DFT results

r²SCAN run on SbSI (I4_1md, #109) finished: volume = 36 Å³/atom [experiment: SbSI (Pnma): volume = 29.73 Å³/atom (diffraction)]
r2SCAN+U run on Cs2KMnF6 (I4/mmm) (remark: the magnetic order is undecided) finished: maximum local magnetic moment = 3.31 Bohr magnetons, spontaneous magnetization = 0.25 T, FM stabilisation energy against the most favourable competing order = 0.0 meV per magnetic atom
HSE run on Cs2KLaP2 (Ibam, #72) finished: theoretical smallest direct gap = 1.95 eV
r2SCAN+D4 run on BBr3 (P6_3/m, #176) finished: volume = 31 Å³/atom [experiment: volume = 30.65 Å³/atom (diffraction)]
HSE run on TlLuHgSe3 (Cmcm, #63) finished: theoretical energy gap = 2.1 eV
r2SCAN+rVV10 run on BaOs2As2 (I4/mmm, #139) finished: volume = 21 Å³/atom
r2SCAN+rVV10 run on BiSnBr2 (P2_1/m, #11) finished: volume = 34 Å³/atom
GGA-PBE run on Cr2Os (Fd-3m, #227) finished: bulk elastic modulus = 301 GPa